According to MACE-MPA-0 (machine-learned potential), Co$_2$PtPd$_3$Ni$_6$ (Pmm2, no. 25) (remark: without LO-TO splitting) has a highest phonon wavenumber at q = 0 (without LO–TO splitting) of 243 1/cm.
According to PET-OMAD-S (machine-learned potential), orthorhombic calcium dichloride (Pnnm, no. 58) has an atomic volume of 27.7 Å^3/atom. In the lab, it shows a volume of 28.09 Å³/atom (diffraction).
According to RPBE, Li$_2$PbNP (P4/mmm, no. 123) has a minimum optical phonon frequency ω$_{min}$ at the Γ point (imaginary modes negative) of -63.70 1/cm.
At the DFT-PBE level, YScAl2As4 (R-3m) (remark: doubtful: it includes the strain energy of another functional's geometry) shows a formation energy per atom of -0.79 eV per atom.
According to DFT-r2SCAN, ZnB2CSi (Pmn21, orthorhombic) has a calculated band gap E$_g$ of 0.00 eV.
According to DFT (LDA), Sn$_2$TiNbO$_6$ (P4/mmm, no. 123) (remark: doubtful: it includes the strain energy of another functional's geometry) has a formation energy per atom of -2.38 eV per atom.
At the LAK level, InGa$_2$Bi$_3$ (P3m1, no. 156) (pressure: 1.5 GPa) shows a calculated band gap E$_g$ of 0.00 eV.
At the PET-MAD-S 1.6 (machine-learned potential) level, In2Ga3SbAs4 (R3m) shows a G$_H$ of 30.22 GPa, an isotropic Young's modulus in the Voigt–Reuss–Hill (VRH) scheme of 76.71 GPa, an elastic stiffness c11 of 96.11 GPa, an elastic stiffness c12 of 33.86 GPa, an elastic stiffness c13 of 30.52 GPa and an elastic stiffness c33 of 117.4 GPa.
At the DFT-PBEsol level, cesium strontium bromide (Pnma, no. 62) (under uniaxial strain of -1.5% in the [010] direction) shows an E$_{strained}$ − E$_{unstrained}$ of 0.825 meV per atom and a σ$_{uniaxial}$ (tensile > 0) of -0.394 GPa.
According to DFT-PBE, MgHgS2 (R3m) has a minimum optical phonon frequency ω$_{min}$ at the Γ point (imaginary modes negative) of 46.14 1/cm.
According to PBE0, GaScN$_2$ (P3m1, no. 156) has a calculated minimum direct band gap of 4.227 eV.
According to DFT (LDA), ferrous telluride (Fm$\bar{3}$m, no. 225) (remark: not the ground state) has a density of electronic states g(E) within roughly 0.2 eV on either side of the Fermi level of 2.111 states/eV per atom, a Fermi velocity averaged over the Fermi surface of 2.307 10⁵ m/s, a degree of spin polarisation around E$_F$ of -77.91 % and a maximum local spin moment of 2.801 μB. In the lab, FeTe (P4/nmm) shows an ordered moment of 2 μB (for Fe, approximate value, slight excess Fe, neutron diffraction).
According to DFT (LDA), Sr2TiMnO6 (Fm-3m) (-1.2% biaxial strain in the (001) plane) (remark: doubtful: the cell may not be fully relaxed) has a CBM effective mass of 0.48 m_0.
According to DFT-PBE, In2GaAl5N8 (P3m1) (+0.8% biaxial strain in the (0001) plane) has a hole conductivity effective mass (directional harmonic mean) of 0.790 m_0, an E$_{strained}$ − E$_{unstrained}$ of 1.595 meV per atom and a direction-averaged in-plane stress σ$_{ip}$ (positive for tension) of 2.749 GPa.
At the DFT-PBE level, Ti$_2$Ni$_2$GeSi$_3$ (Pm, no. 6) (under uniaxial strain of -2% in the [100] direction) shows an atomic volume of 14.1 Å^3/atom.
At the DFT-PBE level, Pt$_4$GeSi$_3$ (Pm, no. 6) (under uniaxial strain of -0.5% in the [010] direction) shows a density of electronic states g(E) within roughly 0.2 eV on either side of the Fermi level of 0.245 states/eV per atom, an E$_{strained}$ − E$_{unstrained}$ of 0.142 meV per atom and a σ$_{uniaxial}$ (tensile > 0) of -0.659 GPa.
At the DFT-PBE level, MoSeTe (P$\bar{6}$m2, no. 187) shows a calculated band gap E$_g$ of 0.57 eV.
At the MACE-MPA-0 (machine-learned potential) level, Os$_6$Al$_2$C (P4/mmm, no. 123) shows a G$_H$ of 69.60 GPa, an isotropic Young's modulus in the Voigt–Reuss–Hill (VRH) scheme of 193.0 GPa, an elastic stiffness c11 of 399.0 GPa, an elastic stiffness c12 of 204.7 GPa, an elastic stiffness c13 of 259.1 GPa and an elastic stiffness c33 of 315.6 GPa.
According to DFT-PBE, TaSiC$_2$ (R3m, no. 160) has an atomic volume of 12.4 Å^3/atom.
According to PET-OMat-S (machine-learned potential), InGa$_3$P$_4$ (Amm2, no. 38) has an atomic volume of 22.2 Å^3/atom.
At the DFT (LDA) level, ZrWZn$_6$ (P4/mmm, no. 123) shows a crystal density of 9.724 g cm⁻³, a ⟨d$_{NN}$⟩ of 2.681 angstrom, an a of 3.840 angstrom, a length of lattice vector c of 7.727 angstrom and an average of the 12 shortest interatomic distances from the Zr site of 2.758 angstrom.
According to TPSS, α-caesium lead triiodide (Pm$\bar{3}$m, no. 221) has an atomic volume of 52.4 Å^3/atom. As measured, CsPbI3 (Pnma) has a volume of 47.46 Å³/atom (295 K, diffraction).
At the SevenNet-0 (machine-learned potential) level, B2 ScCd shows an atomic volume of 22.3 Å^3/atom.
According to DFT-PBE, PbTi$_2$SnO$_6$ (P4/mmm, no. 123) has an atomic volume of 12.4 Å^3/atom.